Formula	Symmetry	System	Theory	Volume per atom [Å^3/atom]	expt.
B2 Ta1 Ti1	Amm2, no. 38	-	rev-vdW-DF2	10.8	-
Ag1 Ba4 Li3 P4	Imm2, no. 44	-	r²SCAN+rVV10	25.4	-
L12 TiIr3	Pm-3m	-	vdW-DF2	15.7	volume = 14.36 Å³/atom (diffraction)
C4 Si2 Ta1 W1	P3m1, no. 156	-	r²SCAN+SOC	11.8	-
KLi6BiO6	R-3m	-	r²SCAN+rVV10	10.6	volume = 10.65 Å³/atom (293 K, diffraction)
Al1 As1 In2 P2	P3̄m1, no. 164	-	PET-MAD-S 1.6 (machine-learned potential)	19.8	-
Ca1 O4 Sc2	Fd3̄m, no. 227	-	MS0	13.6	Ca1 O4 Sc2 (Pnma): volume = 12.20 Å³/atom (diffraction)
rock-salt RbH	Fm-3m	-	PET-OMAD-S (machine-learned potential)	26.1	volume = 27.50 Å³/atom (diffraction)
InGa3As2Sb2	R3m	-	r2SCAN	27.2	-
Ca1 O2	Cmcm, no. 63	-	r2SCAN	14.1	-
Ga1 K1 S4 Sn1	I4̄, no. 82	-0.75% isotropic strain within the (001) plane	rev-vdW-DF2	27.9	-
Br2 I2 In1 Pb1 Tl1	Cm, no. 8	-	PET-MAD-S 1.6 (machine-learned potential)	39.2	-
As1 La1 O4	I4₁/a, no. 88	-	HSE06	13.3	-
Ca2In3GaTe8	Pm	-	PBEsol	32.3	-
CsSbCl6	R-3	-1.2% biaxial strain in the (0001) plane	WC	29.9	-
K1 N2 Ta1	I4̄2d, no. 122	-	WC	18.2	-
As2 Ba3 N8 O6 P4	P1̄, no. 2	-	HSE06	13.8	-
Al1 Ga3 In2 N6	P1, no. 1	-	SOGGA11	12.5	-
B2 Co2 Ta1	I4/mmm, no. 139	-0.75% isotropic strain within the (110) plane	AM05	9.2	-
Hf1 Mo1 N4 Ti2	P3m1, no. 156	-	mBEEF	10.0	-
Ca2Rh3As	R-3m	+1% biaxial strain in the (0001) plane	HSE12s	17.5	-
Bi1 Ga1 Te2	C2/m, no. 12	-	r2SCAN	31.1	-
Li5 O5 Ta1	C2/m, no. 12	-	vdW-DF-cx	9.9	-
orthorhombic KCN	Pmmn, no. 59	-	PBEsol	22.2	-
ilmenite-type CaPbO₃	R3̄, no. 148	-	r²SCAN+rVV10	14.3	-
Cl4 Cs1 Mg1 Rb1	I4mm, no. 107	-	PET-OMat-S (machine-learned potential)	31.4	-
Hf1 O3 Sn1	R3m, no. 160	-	r2SCAN	14.4	-
Al1 Fe2 Pt2	C2/m, no. 12	-	MACE-MPA-0 (machine-learned potential)	14.0	-
Al1 N1 O1 Zn1	Pca2₁, no. 29	-	r²SCAN+D3(BJ)	10.9	-
Y3Sc3AuSi2	P-62m	-	PET-MAD-S 1.6 (machine-learned potential)	23.1	-
As1 P3	R3, no. 146	-	r²SCAN+D4	20.2	-
Cu1 Sr2 Zn1	R3m, no. 160	+3.6% [112̄0] uniaxial strain	PET-MAD-S 1.6 (machine-learned potential)	33.5	-